Computed values

At the PBEsol+D3 level, the (110) surface plane of orthorhombic tridymite (silicon(IV) oxide) (C222_1) (13.2 Å film) shows a calculated E_g^dir of 1.626 eV. In experiments on bulk SiO2 (P42/mnm), the optical gap is 8.75 eV (single crystal, 290 K, optical absorption threshold).

According to PBE, the (0001) surface plane of intermetallic Li3Ga2 (R-3m) (13.8 Å film) (remark: doubtful) has a DOS within ~0.2 eV of E_F of 0.374 states/eV per atom.

At the PW91 level, the (11-20) surface of ScInN2 (P3m1) (5.3 Å film) shows an IP of 4.46 eV.

According to PBE, the (010) surface of monoclinic HfO2 (P21/c) (7.8 Å film) has a specific surface energy of 2.38 J/m2.

At the PBE level, the (100) surface plane of tin antimonide (I-4m2) (12.1 Å film) shows a DOS within ~0.2 eV of E_F of 0.461 states/eV per atom.

At the r²SCAN level, a neutral hydrogen interstitial (H_{i}) in Al6AsP5 (Pmm2) (24-atom cell, from the pure elements) (remark: doubtful: it includes the strain energy of another functional's geometry) shows an energy of formation of 2.06 eV.

At the r2SCAN+D3(BJ) level, In2GaAsP2 (Cc) shows a formation energy of -0.40 eV/atom.

At the PBE+D3(BJ) level, a neutral fluorine interstitial (F_{i}) in SSe4TeZn6 (P3m1) (36-atom cell, from the pure elements) (remark: doubtful: it includes the strain energy of another functional's geometry) shows an energy of formation of -2.16 eV.

According to PBEsol+D3(BJ), a 2D sheet of BrPZn2 (P3m1) (1 layer) has a formation energy of -0.15 eV/atom.

According to PBEsol, NbMoAs2 (P-6m2) has a calculated VBM–CBM gap of 0.00 eV.

According to PBE+D3(BJ), titanium tin niobium sulfide (TiSn2NbS8) (P3m1) has a length of lattice vector a of 3.512 Å and a c of 22.86 Å.

At the PET-MAD-S 1.6 (machine-learned potential) level, the (11-20) surface plane of lithium tin nitride (Li2SnN2) (P-3m1) (6.5 Å film) shows a specific surface energy of 1.47 J/m2.